First-principles data

Calculations on Y₆IrO₁₂ (R3̄) (+4.5% uniaxial strain along [0001], other dimensions held) with MACE-MPA-0 (machine-learned potential) yield an E(ε) − E(0) of 17.92 meV/atom and a uniaxial stress σ (positive in tension) of 8.376 GPa.
With HSE06 hybrid DFT, we obtain for Cd₂HgSeTe₂ (Imm2) (on the lattice of Pb2HgSeTe2) (remark: doubtful: a control may not isolate what it is meant to, or may not be quite as described) a near-Fermi-level density of states (DOS, window half-width ≈ 0.2 eV) of 0.306 states/eV per atom.
With PET-OMAD-S (machine-learned potential), we obtain for ordered Ga₀.₆₂₅Al₀.₃₇₅P (Amm2) a bulk modulus B of 80 GPa.
Calculations on Hg₅ZnS₄TeSe (Pm) with GAM yield a V/N of 29.3 Å³ per atom.
Calculations on Ru₂Co₃Ni (Pm) (at 4.5 GPa) with optPBE-vdW yield a near-Fermi-level density of states (DOS, window half-width ≈ 0.4 eV) of 1.318 states/eV per atom, a spin polarization P close to the Fermi level of -12.85 % and a largest single-site spin moment (m_max) of 1.624 μ_B.
With r2SCAN meta-GGA, we obtain for Ir₃PtCu₂Al₁₀ (Amm2) a formation energy from the elements of -0.60 eV/atom.
With HSE06 hybrid DFT, we obtain for CrGaSe₃ (P2₁/m) (no spin) a calculated band gap Eg of 0.00 eV.
Calculations on CO₂ (Pa3̄) with rVV10 yield a V/N of 13.9 Å³ per atom. When CO2 (Pa-3) is measured, the volume is 14.82 Å³/atom (150 K, diffraction).
With optB88-vdW, we obtain for NiTi₂S₄ (C2/m) (at 2 GPa) a near-Fermi-level density of states (DOS, window half-width ≈ 0.2 eV) of 0.313 states/eV per atom.
With vdW-DF-cx, we obtain for perovskite-type YRh₃B (Pm3̄m) a near-Fermi-level density of states (DOS, window half-width ≈ 0.2 eV) of 0.704 states/eV per atom.
Calculations on Zr₃SnSe₂Te₆ (P2/m) with rev-vdW-DF2 yield a near-Fermi-level density of states (DOS, window half-width ≈ 0.4 eV) of 0.444 states/eV per atom.
Calculations on IF5 (Cmc21) (at 4 GPa) with r2SCAN+D3(BJ) yield a V/N of 13.5 Å³ per atom. As measured, IF5 (C2/c) at ambient pressure has a volume of 15.91 Å³/atom (diffraction).